Calculated properties

Formula	Symmetry	System	Theory	Result	experiment
GeH3F2NOS	P-1	at 0.5 GPa	B1WC	calculated smallest direct gap 6.874 eV	-
tetragonal Sc2Ti2CdSb	I4mm	-	DFT (r2SCAN)	density 5.406 g/cm³; mean distance to the nearest neighbour 2.911 Å; lattice constant a 4.069 Å; lattice constant c 15.58 Å; mean distance from the Cd site to its 9 nearest neighbours 2.940 Å	-
tetragonal AlNb4Mo5	P4/mmm	-	DFT (r2SCAN)	volume 16.5 Å³/atom	-
Ni5Si	Cmmm	-	PET-OMat-S (machine-learned potential)	lowest optical phonon at the zone centre (negative if imaginary) 175.7 cm⁻¹	-
Pd3Ni3GeSi5	P4mm	-	PET-OMat-S (machine-learned potential)	elastic constant C44 79.80 GPa; Poisson's ratio (Hill average) 0.347	-
orthorhombic Pb2SeTe	Pmn21	-	rev-vdW-DF2	calculated smallest direct gap 0.496 eV	PbSe0.5Te0.5 (alloy, Fm-3m): band gap 0.3 eV (300 K, optical gap)
Sn2ZrS4Te2	P-3m1	-1.5% uniaxial strain along [11-20]	r2SCAN+rVV10	mean transverse strain 0.443 %	-
trigonal SrCd2Sb2	P-3m1	-	DFT (r2SCAN)	bulk modulus 43 GPa	-